DFT results

LiThCu4 [F-43m] by r2SCAN => magnetization M 0.00 Bohr magnetons per atom
BaSn2Bi [Cm] by r²SCAN, from the Fermi surface => average unscreened plasma frequency 2.83 eV
LaSc4Ag5 [P4/mmm] by r²SCAN, with independent particles => film extinction coefficient at 365 nm 1.99, thin-film refractive index (n) at λ = 365 nm 1.75
Y3ScO6 [Ia-3] by r²SCAN+rVV10 => E_form -3.90 eV atom⁻¹
In2ZrSe3 [P21/m] by HSE06 => calculated direct gap E_g^dir 0.66 eV
In6Se3S2 [R-3m] by r²SCAN+rVV10 => magnetization M 0.00 Bohr magnetons per atom
wurtz-stannite Ag2CdSiS4 by r²SCAN+rVV10 => atomic volume 21.9 Å³/atom
Cr3IrN [Pm-3m] by r2SCAN => shear modulus 141 GPa, E-modulus 340 GPa
Zr4GaC2 [Cmcm] by fully quasi-harmonic phonons in HSE06 (with r²SCAN's k-mesh correction) => directionally averaged coefficient of linear thermal expansion at 300 K from HSE06 within the full quasiharmonic approximation 6.4 ×10⁻⁶ K⁻¹
CuAl2O4 [I41/amd] by r²SCAN+U => mean free path at which the normalized cumulative κ_ph reaches 0.5 at 300 K in r²SCAN+U BTE calculations 8.7 nm, r2SCAN+U BTE 4ph share of heat-carrying phonon scattering at T = 300 K 9.7 %, proportion of r2SCAN+U κ_lat remaining with grain-boundary scattering in 50 nm grains at 300 K 70.4 %
ZrNbB4 [P6/mmm] by r2SCAN => atomic volume 9.7 Å³/atom
LiNb2O5 [Cc] by HSE06 => calculated direct gap E_g^dir 0.99 eV
hafnon (HfSiO4) by HSE06 => atomic volume 10.8 Å³/atom [expt.: volume 10.73 Å³/atom (diffraction)]
MgHfN2 [R-3m] by r2SCAN => atomic volume 11.2 Å³/atom
BeHgSn2As4 [I-42m], temperature: 300 by PBEsol => τ_4ph⁻¹/τ_tot⁻¹ of heat-carrying modes (300 K, BTE, PBEsol) 17.7 %, phonon mean free path at 50% cumulative lattice thermal conductivity at 300 K (BTE, PBEsol) 100.9 nm
V2OF5 [P1] by r2SCAN => E_form -3.16 eV atom⁻¹
pyrite-type SiN2 by HSE06 => calculated direct gap E_g^dir 7.32 eV
AsPO5 [P41212] by r2SCAN => r2SCAN-BTE κ_l ∥ a at 300 K 6.13 W/m-K, phonon thermal conductivity along b at 300 K from r²SCAN Boltzmann transport calculations 6.13 W/m-K, κ_L along c at 300 K (r2SCAN-BTE) 15.52 W/m-K, thermal-conductivity-weighted median phonon mean free path at 300 K from r2SCAN BTE calculations 41.4 nm, direction-averaged phonon thermal conductivity of the isotopically pure crystal at 300 K from the Boltzmann transport equation with r2SCAN 9.29 W/m-K, Γ_4ph/Γ_total of heat-carrying phonons at 300 K (r2SCAN, BTE) 8.9 %
Ti3P [P42/n] by r2SCAN => K_0 150 GPa
SmCrS3 [Pnma] by r²SCAN+rVV10 => atomic volume 18.6 Å³/atom
alpha-CF4 [C2/c], (31-2) surface by r²SCAN+rVV10 => surface energy per unit area 0.10 J m-2
NbBO4 [I41/amd] by HSE06 => E_form -2.67 eV atom⁻¹
chalcopyrite MgSnAs2, temperature: 300, mass of: Mg, mass: 9.0 by Boltzmann equation in r²SCAN, with Mg's mass set to 9 => relative coherence contribution to the lattice thermal conductivity at 300 K (BTE, r2SCAN, one element's mass changed) 0.74 %, four-phonon scattering fraction for heat-carrying modes at 300 K from the Boltzmann transport equation with r2SCAN and an altered atomic mass for one element 9.2 %, mean free path Λ_50 at which the normalized cumulative κ_lat reaches 0.5 (r²SCAN BTE, one element's mass modified, T = 300 K) 280.8 nm, r2SCAN phonon thermal conductivity in the a direction at 300 K from Boltzmann transport theory with one element's mass artificially altered 13.86 W/m-K, b-axis lattice thermal conductivity at 300 K (BTE, r2SCAN) with the atomic mass of one element changed 13.86 W/m-K, κ_L along c at 300 K (r2SCAN BTE, mass of one atomic species changed) 14.49 W/m-K
SrMg2Cu9 [P63/mmc] by r²SCAN, from the optical spectrum => Drude plasma energy ħω_p 4.74 eV